Calculated properties

- LiInI4O12 in P-1, triclinic, 2D slab, thickness of 2 layers: GAM ionization potential (IP) 6.82 eV
- Rh3Pt7, thin film exposing the (100) face, roughly 14 Å in thickness, a {110} face of the cubic parent, outermost platinum substituted with gold: SG4 work function Φ 4.77 eV
- SrGe2As2 in R-3m, rhombohedral, 2D slab, 1-layer-thick film: r2SCAN electron affinity (EA) 3.66 eV
- CrAs2 in C2/m, monoclinic, (1 1 0) slab, thickness t = 8.8 Å: LDA (remark: doubtful) calculated energy band gap 0.00 eV
- TaNbMoAl9 in Fmm2, orthorhombic, neutral aluminum vacancy defect (Vac_Al) (next to 8 Al, 2 Mo and 2 Ta), simulation box of 36 atoms: r2SCAN+SOC density of electronic states g(E) within roughly 0.4 eV on either side of the Fermi level 0.178 states/eV per atom
- Co3Zn in P-6m2, (11-20) surface, 3.8 Å film: r2SCAN mean nearest-neighbour (NN) spacing 2.387 angstrom, z_max − z_min of the slab's atomic positions 2.712 angstrom, shortest interatomic distance d_min 2.288 angstrom
- ScHfZr6 in Amm2, orthorhombic, neutral hafnium antisite on the scandium site (Hf_Sc), pure-element reservoirs, 32-atom supercell: HSE06 (remark: doubtful: it includes the strain energy of another functional's geometry) formation energy E_f 0.14 eV
- BaNbRhAs2 in I-4m2, (100) surface, 6.1 Å film: r2SCAN E_surf 1.30 J/m²
- CdZn2O3 in I-4m2, tetragonal, (1 0 0) slab, thickness t = 8.3 Å: PBEsol calculated smallest valence-to-conduction band gap at the same k-point 0.677 eV
- imiterite Ag2HgS2: TASK calculated energy band gap 1.40 eV
- ZrTiSiGe in Pm, monoclinic: r2SCAN (remark: doubtful: the average over energy may be far from the value at the Fermi level itself, and can even change the other way) density of electronic states g(E) within roughly 0.4 eV on either side of the Fermi level 0.413 states/eV per atom
- B2O3-II: HISS calculated smallest valence-to-conduction band gap at the same k-point 11.99 eV
- Sn3Si5CGe7 in Cm, monoclinic: LDA density of electronic states g(E) within roughly 0.4 eV on either side of the Fermi level 0.096 states/eV per atom
- Ta3Nb2CrC6 in P3m1, trigonal, nickel replacing chromium (Ni_Cr), on 1 of 4 sublattice sites: r2SCAN density of electronic states g(E) within roughly 0.4 eV on either side of the Fermi level 0.311 states/eV per atom, spin polarisation near the Fermi level -3.43 %, highest spin magnetic moment among all atomic sites 2.233 μ_B
- KO in Cmce: HSE06 mean atomic volume 19.1 Å^3/atom [observed: volume 19.10 Å³/atom (diffraction)]
- In3PAs2 in P21, monoclinic, neutral indium vacancy defect (Vac_In) (site 2 of 3), simulation box of 24 atoms: r2SCAN mean outward relaxation of the nearest neighbours around the defect -0.165 angstrom, max. displacement of host atoms 0.280 angstrom
- Zr2TiMnS6 in R3, rhombohedral, cobalt replacing manganese (Co_Mn), on 1 of 4 sublattice sites: r2SCAN (remark: doubtful) density of electronic states g(E) within roughly 0.4 eV on either side of the Fermi level 0.382 states/eV per atom, spin polarisation near the Fermi level -20.73 %, total spin moment ms of the cell 15.44 μ_B, highest spin magnetic moment among all atomic sites 4.098 μ_B
- MnNi5 in Cmmm, orthorhombic, (0 1 0) slab, thickness t = 5.2 Å: HSE06 (remark: doubtful) work function Φ 3.97 eV
- Pt4Cu5 in I4/mmm, (001) surface, 3.8 Å film: PBEsol E_surf 2.13 J/m²
- Cu3Sn in I4/mmm, tetragonal: r2SCAN lattice parameter along the a axis 3.856 angstrom, cell parameter along the c axis 7.526 angstrom, crystallographic density Dx 9.179 g/cm^3, mean nearest-neighbour (NN) spacing 2.694 angstrom, shortest interatomic distance d_min 2.694 angstrom [observed: Cu3Sn (phase not stated): density 8.9 g/cm³ (298 K)]
- Hf2ZrTiN2 in Amm2, neutral Hf-on-Zr antisite, 24-atom cell: BEEF-vdW density of electronic states g(E) within roughly 0.4 eV on either side of the Fermi level 0.476 states/eV per atom
- Ag3Ga2 in R-3: PBEsol (remark: without LO-TO splitting) maximum zone-center phonon frequency (no LO-TO splitting) 228 cm^-1
- CoPTe in Pbca, orthorhombic: r2SCAN+rVV10 harmonic mean of the directional hole effective masses 0.509 m_e
- CoAl5 in I4/mcm, tetragonal, iron replacing cobalt (Fe_Co), on 1 of 4 sublattice sites: r2SCAN density of electronic states g(E) within roughly 0.4 eV on either side of the Fermi level 0.349 states/eV per atom
- ScMnGe in P4/nmm, tetragonal, (0 0 1) slab, thickness t = 13.4 Å: HSE03 (remark: doubtful: it includes the strain energy of another functional's geometry) E_surf 1.12 J/m²
- BaO, thin film exposing the (10-10) face, around 8 angstroms thick, outermost barium swapped out for lead: SCAN+rVV10 electron affinity (EA) 3.09 eV
- InAl5N6 in P3m1, trigonal, neutral nitrogen vacancy defect (Vac_N) (site 1 of 6), simulation box of 48 atoms: HSE06 calculated gap between the highest occupied and lowest unoccupied levels 0.000 eV, highest spin magnetic moment among all atomic sites 0.059 μ_B
- Mn3Se4Te2 in P3m1, trigonal, neutral manganese vacancy defect (Vac_Mn) (site 2 of 3), simulation box of 36 atoms: HSE06 (remark: doubtful: the k-mesh, or the interpolation on it, may be too coarse) total spin moment ms of the cell 30.1 μ_B
- CaF2 in Fm-3m, Rh substituting for Ca, 1 in 8: r2SCAN0 calculated gap between the highest occupied and lowest unoccupied levels 5.867 eV, total spin moment ms of the cell 3 μ_B, highest spin magnetic moment among all atomic sites 2.420 μ_B
- Zr3S5Te, antimony replacing sulfur (Sb_S) (site 1 of 2) in a sheet, on 1 of 20 sublattice sites: WC work function Φ 5.75 eV
- NbRh in P2/m, monoclinic, copper replacing rhodium (Cu_Rh) (site 2 of 2), on 1 of 12 sublattice sites: LDA density of electronic states g(E) within roughly 0.4 eV on either side of the Fermi level 0.928 states/eV per atom
- CaY4Rh5 in P4/mmm, tetragonal, (1 0 1) slab, thickness t = 10.0 Å: MS-B86bl (remark: doubtful: it includes the strain energy of another functional's geometry) E_surf 1.74 J/m²